Simulation summary

α-InCl by GGA-PBE -> volume 31 Å³/atom; vs expt.: volume = 29.56 Å³/atom (diffraction)
La3Si2 (P4/mbm) by PBE0 -> volume 28 Å³/atom
B20 OsSi by rev-vdW-DF2 -> volume 14 Å³/atom; vs expt.: volume = 13.22 Å³/atom (diffraction)
zinc-blende GaN by vdW-DF3-opt2 -> volume 12 Å³/atom; vs expt.: GaN (P63mc): volume = 11.52 Å³/atom (diffraction)
ZnAs₂ (P2₁/c) by r²SCAN -> volume 23 Å³/atom; vs expt.: volume = 23.29 Å³/atom (diffraction)
CeVO₄ (I4₁/amd) by MS2 -> volume 15 Å³/atom; vs expt.: volume = 14.73 Å³/atom (diffraction)
M-fergusonite SmNbO₄ by B3LYP -> volume 13 Å³/atom
WOCl₄ (I4) by optB86b-vdW -> volume 23 Å³/atom; vs expt.: volume = 23.94 Å³/atom (diffraction)
1T-HfTe₂ (P-3m1) by BEEF-vdW -> volume 32 Å³/atom
GdScO₃ (Pnma) by optB88-vdW -> volume 13 Å³/atom; vs expt.: volume = 12.47 Å³/atom (diffraction)
antifluorite Mg₂Ge (Fm-3m) by RPBE -> volume 23 Å³/atom
hexagonal WC (P-6m2) by HSE06+D3 -> volume 10 Å³/atom; vs expt.: volume = 10.32 Å³/atom (diffraction)
CeRu2Si2 (I4/mmm) by PBE+D3 -> volume 17 Å³/atom; vs expt.: volume = 17.15 Å³/atom (diffraction)
HfAu (P4/nmm) by PBE0 -> volume 19 Å³/atom
Th₂Se₅ (Pbcn) by RPBE -> volume 25 Å³/atom; vs expt.: volume = 24.07 Å³/atom (diffraction)
CoP3 (Im-3) by revTPSS -> volume 14 Å³/atom; vs expt.: volume = 14.33 Å³/atom (diffraction)
Cs2SnP2Se6 (P21/c) by LAK (remark: it relaxed far from the starting structure) -> volume 35 Å³/atom; vs expt.: volume = 32.97 Å³/atom (293 K, diffraction)
Fe₇C₃ (Pnma) by GGA-PBEsol -> volume 9 Å³/atom; vs expt.: volume = 9.31 Å³/atom (diffraction)
rock-salt EuO by optB88-vdW -> volume 16 Å³/atom; vs expt.: volume = 17.01 Å³/atom (diffraction)
K2Si2O5 (Cc) by r²SCAN -> volume 15 Å³/atom; vs expt.: volume = 15.15 Å³/atom (150 K, diffraction)
Zn2PN3 (Cmc21) by revPBE+D3 -> volume 10 Å³/atom
Mn5Si3-type Zr₅Si₃ (P6₃/mcm) by HSEsol -> volume 19 Å³/atom; vs expt.: volume = 18.71 Å³/atom (diffraction)
SeO2 (P42/mbc) by PBE0 -> volume 16 Å³/atom; vs expt.: volume = 14.75 Å³/atom (286 K, diffraction)
AsSeI (P21/c) by revPBE (remark: it relaxed far from the starting structure) -> volume 62 Å³/atom; vs expt.: volume = 30.09 Å³/atom (diffraction)